Calculated properties

## filled skutterudite LaOs4P12
PBE results
crystallographic density Dx: 7.831 g/cm³
average nearest-neighbor distance: 2.385 Å
a-axis length: 8.139 Å
average P-site bond length (4 nearest neighbors): 2.355 Å
experiment: a = 8.084 Å (filled skutterudite)

## PbCaRu2O6 in I-42m, #121
LDA results
crystallographic density Dx: 7.941 g/cm³
average nearest-neighbor distance: 2.037 Å
a-axis length: 5.480 Å
lattice constant c: 7.597 Å
average Pb-site bond length (4 nearest neighbors): 2.440 Å

## Mg3HgSTe3 in Pmm2, #25
PBEsol results
crystallographic density Dx: 4.634 g/cm³
average nearest-neighbor distance: 2.628 Å
a-axis length: 4.451 Å
b: 8.957 Å
lattice constant c: 6.186 Å
average Mg-site bond length (4 nearest neighbors): 2.723 Å

## Sr2ZrSnO6 in Pmm2, #25
PBEsol results
crystallographic density Dx: 5.795 g/cm³
average nearest-neighbor distance: 2.186 Å
a-axis length: 4.107 Å
b: 8.155 Å
lattice constant c: 4.117 Å
average Sn-site bond length (6 nearest neighbors): 2.043 Å

## HfTaC2 in R-3m
PBE results
crystallographic density Dx: 13.42 g/cm³
average nearest-neighbor distance: 2.266 Å
a-axis length: 3.221 Å
lattice constant c: 15.84 Å
average Ta-site bond length (6 nearest neighbors): 2.251 Å
experiment: Ta0.5Hf0.5C (alloy, rock salt, Fm-3m): density 13.6 g/cm³ (X-ray diffraction)

## HfCo2 in Fd-3m, #227, ε_biax = -1.5% in the (001) plane
PBEsol results
crystallographic density Dx: 12.79 g/cm³
average nearest-neighbor distance: 2.503 Å
min. Co–1NN distance: 2.364 Å
longest center-to-vertex distance in the Co coordination polyhedron: 2.399 Å
strain perpendicular to the (001) plane: 1.380 %

## ordered Sc0.6Ga0.4N in C2/m, #12
PBE results
crystallographic density Dx: 5.246 g/cm³
average nearest-neighbor distance: 2.174 Å
a-axis length: 10.41 Å
b: 3.142 Å
lattice constant c: 7.630 Å
lattice angle β of the conventional cell: 119.1 deg

## Fe7Co in Im-3m, -2.4% biaxial strain in the (001) plane
PBEsol results
crystallographic density Dx: 8.730 g/cm³
average nearest-neighbor distance: 2.405 Å
min. Co–1NN distance: 2.405 Å
longest center-to-vertex distance in the Co coordination polyhedron: 2.405 Å
strain perpendicular to the (001) plane: 2.732 %

## Sc3CoC4 in Immm, #71
PBEsol results
crystallographic density Dx: 4.649 g/cm³
average nearest-neighbor distance: 1.860 Å
a-axis length: 3.400 Å
b: 4.293 Å
lattice constant c: 11.84 Å
average Co-site bond length (4 nearest neighbors): 2.033 Å
experiment: a = 3.395, b = 4.375, c = 11.997 Å (high-temperature orthorhombic, single crystal, 300 K, single-crystal X-ray diffraction, on the paper's own axes)

## KNaZn2F6 in Fm-3m, #225, uniaxial strain ∥ [001]: -3%
PBE results
crystallographic density Dx: 3.756 g/cm³
average nearest-neighbor distance: 2.194 Å
min. K–1NN distance: 2.866 Å
longest center-to-vertex distance in the K coordination polyhedron: 2.922 Å
average Poisson strain: 0.866 %

## marcasite-type RuAs2
PBEsol results
crystallographic density Dx: 8.380 g/cm³
average nearest-neighbor distance: 2.434 Å
a-axis length: 5.433 Å
b: 6.171 Å
lattice constant c: 2.966 Å
average As-site bond length (6 nearest neighbors): 2.633 Å
experiment: density 8.364 g/cm³ (loellingite, 298 K), a = 5.41, b = 6.17 Å (on the paper's own axes)

## B2 PdMg
PBE results
crystallographic density Dx: 6.723 g/cm³
average nearest-neighbor distance: 2.758 Å
a-axis length: 3.184 Å
average Mg-site bond length (8 nearest neighbors): 2.758 Å
experiment: a = 3.16 Å (diffraction)